Simulation summary

SnAuLu in F-43m, at p = 1 GPa | DFT-PBE | density of states within about 0.2 eV of the Fermi energy: 0.079 states/eV per atom
Sn2Ca2O5Te in I422, at p = 2 GPa | DFT-r2SCAN | unit-cell edge length a: 5.680 Å | lattice parameter c: 9.546 Å | volumetric mass density: 5.664 g cm⁻³ | average nearest-neighbor distance ⟨dNN⟩: 2.298 Å | average distance from the Ca site to its 8 nearest neighbors: 2.813 Å
CoFe in P-6m2 | DFT-PBEsol | second-order elastic constant C13: 171.3 GPa | second-order elastic constant C33: 598.8 GPa | second-order elastic constant C44: 119.2 GPa | Poisson's ratio from the Hill-averaged bulk and shear moduli: 0.282 | isotropic aggregate VP: 7.290 km/s | isotropic aggregate VS: 4.016 km/s
PbZrO3 (lead zirconium oxide) in Amm2 | DFT-r2SCAN | effective mass of electrons: 0.35 m0
Co2RhIr in Cm, +2% strain along [010], no Poisson relaxation | PET-OMat-S (machine-learned potential) | E_strain: 5.196 meV atom⁻¹ | stress along the uniaxial loading direction (positive for tension): 6.600 GPa
zinc-blende aluminum arsenide | PBE+D3 (remark: without LO-TO splitting) | ω_max(Γ): 359 cm⁻¹ [experiment: highest zone-centre phonon 363 cm⁻¹ (zinc blende, Raman)]
CoPd in R-3m | PW91 | total magnetic moment per atom: 1.06 μB per atom [experiment: CoPd (Fm-3m): saturation moment per atom 1.16 μB (extrapolated to 0 K and infinite field, magnetic induction)]
In3ScBi2N6 in C2 | rSCAN | calculated min. direct gap: 0.788 eV
CrK3F7 in P4/mbm, ferromagnetically ordered | DFT-r2SCAN | largest on-site spin moment: 1.637 μB
CsTlCl3 (cesium thallium trichloride) in Fm-3m, uniaxial strain ε = +2% along [110] | DFT-r2SCAN | effective mass of electrons: 0.30 m0
ZrAl2PbO6 in P4/mmm | SevenNet-0 (machine-learned potential) | lowest zone-centre optic mode frequency (negative when imaginary): -226.1 cm⁻¹
WGeSi in Cmcm | DFT-PBEsol (remark: doubtful) | density of states within about 0.2 eV of the Fermi energy: 0.153 states/eV per atom